Computed values

GFN1-xTB (tight binding) run on SnSiGe2 [P-4m2] finished: ΔE_mix vs. F-43m SiGe and F-43m SnGe = -32.07 meV per atom
DFT (PBEsol) run on W2Mo2Ge3Si5 [Pm], neutral Ge vacancy (next to 2 Ge, 1 Mo, 3 Si and 4 W), 24-atom cell, from the pure elements finished: defect formation enthalpy ΔH_f = 2.3 eV
DFT (LDA) run on NaFeAs [P4/nmm], (100) surface, 9.7 Å film (remark: doubtful: it includes the strain energy of another functional's geometry) finished: surface energy = 1.3 J m-2
DFT (PBEsol) run on CoAgCu₂ [Pmm2, #25], neutral Co-on-Cu antisite defect (site 1 of 2), pure-element reservoirs, 32-atom supercell finished: defect formation enthalpy ΔH_f = 0.3 eV
DFT (PBEsol) run on 2H-ZnSe finished: computed min. direct gap = 1.274 eV; vs measured: band gap = 2.8 eV (wurtzite, 0 K, direct)
r2SCAN+rVV10 run on In₂GaN₃ [Cmc2₁, #36] finished: E_form = -0.3 eV/atom
optB86b-vdW run on InB₃P₂Sb₂ [R3m, #160] (remark: doubtful: the gap is so narrow that the bands may be crossed or inverted) finished: computed band gap = 0.1 eV
DFT (r2SCAN) run on C16 Zr₂Ni [I4/mcm, #140], (101) facet, 10.2 Å thick film finished: workfunction = 3.5 eV
DFT (PBEsol) run on LiFeAs [P4/nmm, #129] (remark: doubtful) finished: a-axis length = 3.745 Å, c lattice constant = 6.093 Å, mass per unit volume = 5.352 g/cc, average nearest-neighbor distance ⟨d_NN⟩ = 2.440 Å, minimum atomic pair distance r_min = 2.318 Å; vs measured: a = 3.791 Å
PBE+D3(BJ) run on Hf₃S₄Se₂ [P-3m1, #164] finished: a-axis length = 3.642 Å, c lattice constant = 17.59 Å
PBE+D3(BJ) run on Bi₃SbTe₆ [Cm, #8], neutral Bi vacancy (site 3 of 3), simulation box of 30 atoms finished: mean radial displacement of the defect's first coordination shell (positive outward) = -0.050 Å, maximum displacement of a host atom from its unrelaxed position = 0.214 Å
PET-OMat-S (machine-learned potential) run on In₃Al₂GaN₆ [Cm, #8] finished: K_0 = 146 GPa
DFT (PBE) run on SrPtSi [P213], (001) surface, 9.8 Å film finished: computed band gap = 0.0 eV
PBE+D3 run on ordered AlP₀.₅As₀.₅ [R3m, #160] finished: computed band gap = 1.4 eV
DFT (PBE) run on ScIr3, (111) film, about 9 Å thick, with Li for the outermost Sc finished: workfunction = 4.7 eV
DFT (PBE) run on InAlO₃ [C2/m, #12], (100) facet, 12.6 Å thick film finished: electron affinity χ = 4.1 eV
DFT (PBE) run on NiRu₂Al₃ [P-3m1, #164] finished: electronic density of states near the Fermi level (within about 0.4 eV) = 0.265 states/eV per atom, Drude ħω_p (rms average over x, y and z) = 4.904 eV, ω_p (basal plane) = 5.114 eV, c-axis Drude plasma frequency = 4.455 eV, direction-averaged resistivity scaling figure of merit (ρ_0λ) = 14.96 10⁻¹⁶ Ω m², ρλ perpendicular to the c-axis = 13.88 10⁻¹⁶ Ω m²
DFT (r2SCAN) run on K2PtC2 [P-3m1], (11-20) surface, 12.7 Å film finished: E_vac − E_VBM = 2.4 eV
DFT (PBEsol) run on ordered Ta₀.₇₅Nb₀.₂₅S₂, Se substituting for S (next to 1 Nb and 2 Ta) in a sheet, site fraction 1/24 finished: workfunction = 6.0 eV
DFT (r2SCAN) run on LaGe₂NbO₈ [I-4m2, #119] finished: VRH shear modulus G = 63.08 GPa, VRH-averaged elastic modulus E = 169.2 GPa, C11 = 310.4 GPa, C12 = 60.74 GPa, C13 = 120.8 GPa, C33 = 407.8 GPa
DFT (LDA) run on InAl2BSb4 [R3m], (11-20) surface, 4.2 Å film finished: electron affinity χ = 4.0 eV
DFT (PBEsol) run on SrAs [P-62m, #189], (10-10) facet, 7.1 Å thick film finished: average nearest-neighbor distance ⟨d_NN⟩ = 2.800 Å, slab thickness between the outermost nuclei = 4.739 Å, minimum atomic pair distance r_min = 2.510 Å
DFT (PBEsol) run on MgCdS₂O₈ [Amm2, #38] finished: volume = 12 Å³/atom
DFT (PBEsol) run on Ga₃PAs₂ [Imm2, #44], (010) facet, 17.8 Å thick film finished: surface energy = 0.7 J m-2